First-principles data

Crystal & Symmetry & System & Theory & Remark & Result & observed \\
\hline
orthorhombic Cu5Rh2Ni & Pmmm, No. 47 & - & DFT-PBEsol & - & ΔEf 0.08 eV atom⁻¹ & - \\
hexagonal dimanganese phosphide (Mn2P) & P6_3/mmc, No. 194 & - & hybrid DFT (HSE06) & - & cell volume per atom 10.9 Å3/atom & Mn2P (P-62m): volume = 12.26 Å³/atom (diffraction) \\
rhombohedral NiCo4WSi9 & R3m, No. 160 & uniaxially strained by -3.6% along [1-100] & DFT (r2SCAN) & - & cell volume per atom 12.8 Å3/atom & - \\
tetragonal SnHfSr3O7 & I4mm, No. 107 & constrained to the Ca3HfSnO7 lattice & GW (G0W0@r²SCAN) & - & calculated E_gap 5.64 eV & - \\
tetragonal NiPtCo2Fe6 & P4mm, No. 99 & - & EAM (force field) & doubtful: it relaxed to a cell whose proportions differ from the given one's by over 8% & elastic stiffness coefficient c44 121.5 GPa; VRH Poisson's ratio 0.331; polycrystalline longitudinal sound velocity 5.268 km s⁻¹; transverse elastic wave velocity in the polycrystal 2.650 km s⁻¹; Debye temperature derived from elastic moduli 391.1 K & - \\
tetragonal AlCd3Ni4 & I4/mmm, No. 139 & constrained to the Pd4Cd3Al lattice & vdW-DF-cx & - & DOS within ~0.2 eV of EF 0.582 states/eV per atom & - \\
monoclinic C28H16S2 & P2_1/c, No. 14 & - & rVV10 & - & frequency of the lowest Γ-point optical mode (negative values denote imaginary frequencies) 11.33 cm⁻¹ & - \\
orthorhombic MoMg3N3 & Cmcm, No. 63 & biaxially strained by +1.6% in the (001) plane, cell otherwise fixed & PET-OMAD-S (machine-learned potential) & doubtful: it relaxed to a cell whose proportions differ from the given one's by over 8% & strain energy 2.746 meV/atom; half-trace of the in-plane stress tensor (compression negative) 3.979 GPa & - \\
rhombohedral Fe4Ti3Mg & R-3m, No. 166 & - & rMS-RPBEl & doubtful: it includes the strain energy of another functional's geometry & ΔEf -0.11 eV atom⁻¹ & - \\
trigonal La2STeH2 & P-3m1, No. 164 & - & DFT-PBEsol & - & calculated E_gap 1.64 eV & - \\
tetragonal W5VTa4 & P4/mmm, No. 123 & - & DFT-PBEsol & - & DOS within ~0.2 eV of EF 0.705 states/eV per atom; G_VRH 74.73 GPa; VRH Young's modulus 204.8 GPa; elastic stiffness coefficient c11 382.4 GPa; elastic stiffness coefficient c12 197.8 GPa; elastic stiffness coefficient c13 204.5 GPa & - \\
wurtzite-derived Mg2PN3 & - & uniaxial [010] strain of +2.4%, laterally clamped & DFT (r2SCAN) & - & strain energy 5.323 meV/atom; uniaxial stress σ (positive in tension) 6.909 GPa & - \\
triclinic PbSnCu8Pt6 & P-1, No. 2 & biaxially strained by -1.5% in the (001) plane, cell otherwise fixed & PET-OMat-S (machine-learned potential) & - & strain energy 7.294 meV/atom; half-trace of the in-plane stress tensor (compression negative) -5.521 GPa & - \\
MgCd5S2Te4 & P3m1 & - & hybrid DFT (HSE06) & - & cell volume per atom 31.5 Å3/atom & - \\
NaHg2InS4 & Cm & - & PET-MAD-S 1.6 (machine-learned potential) & without LO-TO splitting & highest Γ-point phonon frequency 333 cm⁻¹ & - \\
Ni3Si & Pm-3m & -2% biaxial strain in the (110) plane & AM05 & - & DOS within ~0.2 eV of EF 0.533 states/eV per atom; mean magnitude of the group velocity on the Fermi surface 1.549 10⁵ m/s; strain energy 11.05 meV/atom; half-trace of the in-plane stress tensor (compression negative) -9.770 GPa & - \\
orthorhombic ErSeI & Pmmn, No. 59 & under biaxial strain of +0.5% in the (001) plane & r²SCAN+D3(BJ) & not the ground state & maximum site-projected spin moment 2.851 μB & - \\
orthorhombic PbSiGe2 & Amm2, No. 38 & - & DFT (r2SCAN) & - & cell volume per atom 26.1 Å3/atom & - \\
triclinic Ni2La3CaSi2 & P1, No. 1 & - & SevenNet-l3i5 (machine-learned potential) & doubtful: it relaxed to a cell whose proportions differ from the given one's by over 8% & ΔEf -0.55 eV atom⁻¹ & - \\
tetragonal SnSr2BaO & P4/mmm, No. 123 & - & BLYP & - & cell volume per atom 31.1 Å3/atom & - \\
tetragonal AuTl2K3O2Te & P-4m2, No. 115 & - & SevenNet-0 (machine-learned potential) & - & frequency of the lowest Γ-point optical mode (negative values denote imaginary frequencies) -87.92 cm⁻¹ & - \\
rhombohedral HgK4P2 & R-3m, No. 166 & under biaxial strain of +1% in the (11-20) plane & DFT (r2SCAN) & - & c-axis lattice parameter 27.40 angstrom; density 2.740 g/cm³; average nearest-neighbor distance ⟨dNN⟩ 2.926 angstrom; minimum distance from P to its nearest neighbors 2.402 angstrom; longest P–X distance (X = first-shell neighbor) 2.402 angstrom; strain component in the direction normal to (11-20) -0.592 % & unstrained HgK4P2 (R-3m): a = 5.671, c = 26.977 Å (diffraction) \\
hexagonal Mn3GeSn2 & P6/mmm, No. 191 & FM state & MGGAC & - & net magnetic moment μ 1.54 μB/atom & - \\
rhombohedral NiRuTiSi3 & R3m, No. 160 & constrained to the WRuNiSi3 lattice & hybrid DFT (HSE06) & - & DOS within ~0.2 eV of EF 0.373 states/eV per atom & - \\
tetragonal AlAg5Mn & P4/mmm, No. 123 & - & DFT (r2SCAN) & - & net magnetic moment μ 0.00 μB/atom & - \\
cubic Y4CaSrO8 & F-43m, No. 216 & - & MS1 & - & average electron effective mass 0.46 m_e & - \\
monoclinic VHf2ScC4 & P2/m, No. 10 & under biaxial strain of -4.5% in the (010) plane & rSCAN & - & DOS within ~0.2 eV of EF 0.176 states/eV per atom & - \\
Ca2HfNbSe6 & P4/mmm & - & MACE-MPA-0 (machine-learned potential) & without LO-TO splitting & highest Γ-point phonon frequency 253 cm⁻¹ & - \\
tetragonal NiPdScCd & P4_2/mmc, No. 131 & - & AM05 & doubtful: it includes the strain energy of another functional's geometry & energy relative to the F-43m ordering 62.32 meV/atom & - \\
trigonal WHfCN & P3m1, No. 156 & - & MACE-MPA-0 (machine-learned potential) & - & elastic stiffness coefficient c44 61.50 GPa; VRH Poisson's ratio 0.346; polycrystalline longitudinal sound velocity 5.159 km s⁻¹; transverse elastic wave velocity in the polycrystal 2.504 km s⁻¹; Debye temperature derived from elastic moduli 370.4 K & - \\
tetragonal Hg4SSe2Te & I-42m, No. 121 & - & HSE12s & - & cell volume per atom 29.8 Å3/atom & - \\
tetragonal Bi2Sc2Rb2Te & I4/mmm, No. 139 & - & optB88-vdW & - & cell volume per atom 38.5 Å3/atom & - \\